## ZnCd3Sc2Mg2 (P-4m2, No. 115)
rev-vdW-DF2 results
N(E) within ~0.2 eV of EF: 0.386 states/eV per atom

## Ruddlesden-Popper ZrBa2O4 (I4/mmm, No. 139)
SOGGA results
cell volume per atom: 16.5 Å³/atom
measured: volume = 17.16 Å³/atom (diffraction)

## InSeF (C2/m, No. 12)
rVV10 results
calculated minimum direct band gap: 1.036 eV

## CuCrSe2 (copper chromium diselenide) (R3m, No. 160), under 5 GPa pressure
MACE-MPA-0 (machine-learned potential) results
cell volume per atom: 18.4 Å³/atom
measured: CuCrSe2 (R3m) at ambient pressure: volume = 18.89 Å³/atom (diffraction)

## BaSr2CoSi2O8 (P-3m1)
r2SCAN results
cell volume per atom: 13.2 Å³/atom

## AgAlSe2 (silver aluminium selenide) (P3m1, No. 156), under biaxial strain of -1% in the (0001) plane
PBEsol on HSE06 bands with spin–orbit coupling results
spherically averaged electron mobility μn (300 K): 328.8 cm²/(V s)
mean mobility of electrons parallel to the strained plane at T = 300 K: 281.2 cm²/(V s)
electron mobility perpendicular to the strained plane at 300 K: 424.0 cm²/(V s)
μp at 300 K (isotropic average): 15.87 cm²/(V s)
average μh in the strain plane at 300 K: 18.98 cm²/(V s)
hole mobility μ⊥ at 300 K (perpendicular to the strain plane): 9.666 cm²/(V s)

## AlBN2 (P-4m2), at 2.5 GPa
PET-OMat-S (machine-learned potential) results
cell volume per atom: 8.1 Å³/atom

## AlN (aluminum nitride) (P42/mnm, No. 136)
r2SCAN results
cell volume per atom: 10.8 Å³/atom
measured: AlN (P63mc): volume = 10.43 Å³/atom (diffraction)

## GaIr2Zr (I4/mmm, No. 139)
r2SCAN results
N(E) within ~0.2 eV of EF: 0.233 states/eV per atom
average band velocity magnitude at EF: 8.618 10⁵ m/s
polarization-averaged intraband plasma energy: 5.517 eV
intraband plasma energy for polarisation parallel to the basal plane: 2.441 eV
Drude ħω_p (c-axis component): 8.910 eV
(ρλ)_avg over directions: 14.61 10⁻¹⁶ Ω m²

## AlB2-type Ga2Ba
r2SCAN results
density ρ: 5.306 g/cm3
mean nearest-neighbour (NN) spacing: 2.901 Å
lattice parameter a: 4.401 Å
c-axis lattice parameter: 5.164 Å
average distance from the Ga site to its 10 nearest neighbors: 3.376 Å
measured: a = 4.429, c = 5.076 Å (AlB2 type)

## NbVCN (I41md, No. 109)
r2SCAN results
cell volume per atom: 10.0 Å³/atom

## Li2MgCdBi2 (P-4m2)
r2SCAN+D3(BJ) results
cell volume per atom: 25.9 Å³/atom